DFT results

HSE06 hybrid DFT predicts that CsCl (Amm2) has a calculated band gap of 6.26 eV. Experiment gives CsCl (Pm-3m) a band gap of 8.3 eV.

r2SCAN meta-GGA gives MgZrS2 (P6_3/mmc) a calculated band gap of 0.57 eV.

GW (G0W0 from r2SCAN) predicts that silicon dioxide (Ama2) has a calculated band gap of 9.68 eV. Measurements on SiO2 (amorphous, fused silica) find a band gap of 8.9 eV.

r2SCAN+rVV10 gives ordered EuI1.25Br0.75 (Pm) a calculated band gap of 1.02 eV.

GGA-PBE predicts that Ti5GeSi2 (Cmcm) has a calculated band gap of 0.00 eV.

HSE06 hybrid DFT gives RbAuSe2 (Pmmm) a calculated band gap of 0.65 eV.

HSE06 hybrid DFT predicts that Na5ScO4 (Pmmn) has a calculated band gap of 4.19 eV.

HSE06 hybrid DFT gives CsSbAsF7 (P2_1) a calculated band gap of 5.83 eV.

evGW0 gives LiIrS2 (P-3m1) a calculated band gap of 2.11 eV.

HSE06 hybrid DFT gives AgBiOI2 (P2_1/m) a calculated band gap of 1.39 eV.

HSE06 hybrid DFT predicts that PrCuO2 (R-3m) (remark: 4f levels left out) has a calculated band gap of 3.76 eV.

HSE06 hybrid DFT gives Rb2Lu3SbS4 (R-3m) a calculated band gap of 0.46 eV.

r2SCAN+U predicts that NaSrTiOsO6 (C2/m) has a calculated band gap of 0.00 eV.

r2SCAN meta-GGA gives LaBiAl2O6 (Pc) a calculated band gap of 4.21 eV.

HSE06 hybrid DFT predicts that Pd3CrS4 (P4_2/m) has a calculated band gap of 1.37 eV.

HSE06 hybrid DFT gives VSeS (P6_3mc) a calculated band gap of 0.61 eV.